triclinic WO₃ by r²SCAN -> cell volume per atom 13.4 Å^3/atom [expt.: volume = 13.19 Å³/atom (diffraction)]